Computed values

formula & space group & system & method & remark & result & experiment \\
\hline
(100) CuHfSi2 surface & P4/nmm & d_slab = 5.5 Å & LDA & - & density of states within about 0.2 eV of the Fermi level 0.552 states/eV per atom & - \\
PtSn2ZrS8 & C2/m & In substituting for Sn (In_Sn), 1 out of 4 & r2SCAN & - & computed widest gap near the Fermi level 0.884 eV; computed gap between filled and empty levels 0.000 eV & - \\
MnGeS4 & C2/m & 2D slab, 1 ML & PBEsol+DMFT & - & largest lasting moment of a d shell in the paramagnet 2.994 μB; largest instantaneous moment of a d shell 3.249 μB & - \\
α-WP2 & - & Sc substituting for W (Sc_W), 25% Sc-doped & WC & doubtful: the average over energy may be far from the value at the Fermi level itself, and can even change the other way & density of states within about 0.4 eV of the Fermi level 0.292 states/eV per atom & - \\
TiNb2Hf2C5 & R-3m & - & PBEsol & - & density of states within about 0.4 eV of the Fermi level 0.257 states/eV per atom & - \\
Fe3B2 & P4/mbm & - & r2SCAN & - & net magnetic moment 1.45 μB per atom & - \\
Y2Ru3Ni & R-3m & - & r2SCAN & - & volume 17.0 Å³ per atom & - \\
YSi3 & I4/mmm & In substituting for Y (In_Y) (17-fold site), 1 out of 8 & HSE06 & doubtful & substitution energy 3.29 eV & - \\
Ca2Al2O5 & Ima2 & Nb substituting for Ca, 1 in 8 & r2SCAN & - & computed widest gap near the Fermi level 2.448 eV; computed gap between filled and empty levels 1.268 eV & - \\
Au2Tm & I4/mmm & - & PBEsol & - & lattice constant a 3.665 Å; lattice constant c 8.976 Å; density 15.50 g/cm³; mean distance to the nearest neighbour 2.991 Å; shortest distance between two atoms 2.991 Å & a = 3.644, c = 8.896 Å (diffraction) \\
AuIn2Sn2Sb & R-3m & (11-20) surface, 8.1 Å film & HSEsol & - & computed band gap 0.00 eV & - \\
Al4MoTi & I-4m2 & Mn substituting for Mo (Mn_Mo), 1 out of 4 & PBEsol & - & density of states within about 0.4 eV of the Fermi level 0.589 states/eV per atom; spin polarisation near the Fermi level -4.81 %; net spin moment of the cell 2.446 μB; largest spin moment on one atom 2.587 μB & - \\
Ga8Te5S3 & Pm & - & r²SCAN+D3(BJ) & - & mean distance from S to its 3 nearest neighbours 2.386 Å & - \\
Ru6NbTi5 & Immm & - & HSE06 & - & density of states within about 0.4 eV of the Fermi level 0.235 states/eV per atom & - \\
(001) AlPtLa surface & Pnma & d_slab = 15.6 Å & PBEsol & - & mean distance to the nearest neighbour 2.691 Å; distance between the film's outermost nuclei 14.65 Å; shortest distance between two atoms 2.561 Å & - \\
InZn2LaMg & I-4m2 & neutral Zn antisite on the Mg site (Zn_Mg), 25-atom host supercell, chemical potentials taken from the elemental phases & r²SCAN+SOC & doubtful: it includes the strain energy of another functional's geometry & formation energy 0.03 eV & - \\
GeF2 & P212121 & - & r2SCAN & - & computed widest gap near the Fermi level 4.466 eV; computed gap between filled and empty levels 4.466 eV & - \\
SnAu5Y6 & Cmmm & neutral Y vacancy (V_Y) (next to 7 Au, 1 Sn and 6 Y), 36-atom host supercell, chemical potentials taken from the elemental phases & optPBE-vdW & doubtful: it includes the strain energy of another functional's geometry & formation energy 1.58 eV & - \\
AuPtSc & I4mm & - & WC & - & density of states within about 0.4 eV of the Fermi level 0.475 states/eV per atom & - \\
(100) GaRhRuTa surface & I-4m2 & d_slab = 4.1 Å & r2SCAN & - & surface energy 2.40 J/m² & - \\
TaInBaO5 & C2/c & - & MACE-MPA-0+D3(BJ) (machine-learned potential) & without LO-TO splitting & highest zone-center phonon frequency 833 cm⁻¹ & - \\
AlNbC2 & R-3m & (11-20) surface, 9.3 Å film & r2SCAN & - & surface energy 2.81 J/m² & - \\
HgZnBe2S4 & Pm & - & PET-OMat-S (machine-learned potential) & - & volume 18.4 Å³ per atom & - \\
ZnPtSr2 & Amm2 & Ga substituting for Zn (Ga_Zn), 1 out of 6 & PET-OMat-S (machine-learned potential) & - & substitution energy -0.30 eV & - \\